Q: What does r2SCAN give for Sn₄Pt₂Rh in R3̄m, rhombohedral?
A: The cell volume per atom is 20.9 A^3/atom.

Q: What does MACE-MPA-0 (machine-learned potential) give for BeK₂GeCl₆ in R3, rhombohedral (remark: doubtful: it relaxed to a cell whose proportions differ from the given one's by over 8%)?
A: The cell volume per atom is 33.9 A^3/atom.

Q: What does SCAN+rVV10 give for Be₃Ba₃AsP₂H₃ in R3, rhombohedral?
A: The cell volume per atom is 17.6 A^3/atom.

Task: estimate the r2SCAN result for Mg4SiGe in P4/mmm.
Answer: cell volume per atom 21.2 A^3/atom

Q: What does r2SCAN give for Fe₂ThGe₂ in I4/mmm, tetragonal?
A: The cell volume per atom is 16.5 A^3/atom.

Task: estimate the HSE06 result for Ag₂Cs₃Cl₃Br₂ in I4/mmm, tetragonal.
Answer: cell volume per atom 38.0 A^3/atom

Q: What does PET-MAD-S 1.6+D3(BJ) (machine-learned potential) give for HfSe in I4₁md, tetragonal?
A: The cell volume per atom is 19.1 A^3/atom.

Q: What does HSE06 give for SnNi₄Pd₄Ge₃ in Fmm2, orthorhombic?
A: The cell volume per atom is 14.0 A^3/atom.

Q: What does HSE06 give for Ni₈Co₂MnFe in P3̄1m, trigonal?
A: The cell volume per atom is 11.7 A^3/atom.

Q: What does SevenNet-0+D3(BJ) (machine-learned potential) give for orthorhombic LaYO3 in Pnma?
A: The cell volume per atom is 15.3 A^3/atom.

Q: What does r2SCAN give for Sn₃Ge₄C in R3m, rhombohedral?
A: The cell volume per atom is 23.8 A^3/atom.

Task: estimate the SevenNet-l3i5 (machine-learned potential) result for BaGa2Ge2 in P-3m1.
Answer: cell volume per atom 25.7 A^3/atom

Q: What does PBEsol give for TaTiC in P3m1, trigonal?
A: The cell volume per atom is 13.1 A^3/atom.

Task: estimate the r2SCAN result for chalcopyrite silver aluminum ditelluride.
Answer: cell volume per atom 30.7 A^3/atom
Experiment gives it a volume of 29.31 Å³/atom (diffraction).

Q: What does HSE06 give for CaSrBa₂Se₃S in P1, triclinic?
A: The cell volume per atom is 31.5 A^3/atom.

Q: What does HSE06 give for PtSr₃ in P6₃22, hexagonal?
A: The cell volume per atom is 42.9 A^3/atom.